Simulation summary

rhombohedral ordered Sn0.5Ge1.5O3 in R3; r²SCAN; compression modulus 40 GPa
monoclinic Ba4TiBi4 in C2/c; r2SCAN+rVV10; compression modulus 32 GPa
NaPtIn2 in Fm-3m; r2SCAN+rVV10; compression modulus 88 GPa
cubic CaSc3Rh8Ga4 in Pm-3m; r²SCAN; compression modulus 166 GPa
trigonal ZnB4N4 in P-3m1; r²SCAN; compression modulus 109 GPa
Mg2ZnO3 in C2/m; r2SCAN+rVV10; compression modulus 178 GPa
Au2TiTe6 in P-3m1; r2SCAN+D4; compression modulus 39 GPa
monoclinic Rh7In3 in C2/m; r²SCAN; compression modulus 200 GPa
monoclinic BaCa4Pt2In in C2/m; r²SCAN; compression modulus 36 GPa
cubic TlPb3Te4 in Pm-3m; r²SCAN; compression modulus 40 GPa
Ge15P8Te4 in Pm-3n; r2SCAN+rVV10; compression modulus 82 GPa
HoPd2Ge in Pnma; r²SCAN; compression modulus 131 GPa
orthorhombic Na3VO4 (sodium orthovanadate) in Pnma; r²SCAN; compression modulus 38 GPa
MoIn16Al15Sb31Te in Cm; r2SCAN+rVV10; compression modulus 51 GPa
Ti6TaRu7 in R-3; r²SCAN; compression modulus 236 GPa
Tl3Al5O12 in Ia-3d; r²SCAN; compression modulus 161 GPa
WFeSi in Pnma; r²SCAN; compression modulus 229 GPa
triclinic PbSbF7 in P-1; r²SCAN; compression modulus 28 GPa
monoclinic MnAlTi5TaO16 in P2; r2SCAN+U; compression modulus 228 GPa
trigonal ZnAl2P2S in P3m1; r²SCAN; compression modulus 85 GPa
orthorhombic CuWO4 (copper tungstate) in Cmmm; r2SCAN+U; compression modulus 111 GPa [experiment: CuWO4 (triclinic cuproscheelite, P-1): bulk modulus 139 GPa (high-pressure powder x-ray diffraction)]
cubic LiIrIn2 in Fm-3m; r²SCAN; compression modulus 118 GPa
cubic Pt4Ge3 in I-43d; r²SCAN; compression modulus 92 GPa
trigonal CsTi9B12Sb6 in P-31m; r2SCAN+rVV10; compression modulus 79 GPa
rhombohedral LuInF6 in R-3; r²SCAN; compression modulus 8 GPa
orthorhombic BeScAlO4 in Pnma; r²SCAN; compression modulus 185 GPa
Nd2Rh2Al in Immm; r²SCAN; compression modulus 100 GPa
AlB2-type titanium diboride in P6/mmm; r²SCAN; compression modulus 261 GPa [experiment: bulk modulus 244 GPa]
KHf2GeTe2 in P63/mmc; r2SCAN+rVV10; compression modulus 58 GPa
tetragonal ordered HfGa0.5Al0.5 in I41md; r²SCAN; compression modulus 127 GPa
orthorhombic Cd3(BO3)2 (cadmium orthoborate) in Pnnm; r²SCAN; compression modulus 127 GPa
LaBi7Sc7SbO24 in R3; r²SCAN; compression modulus 94 GPa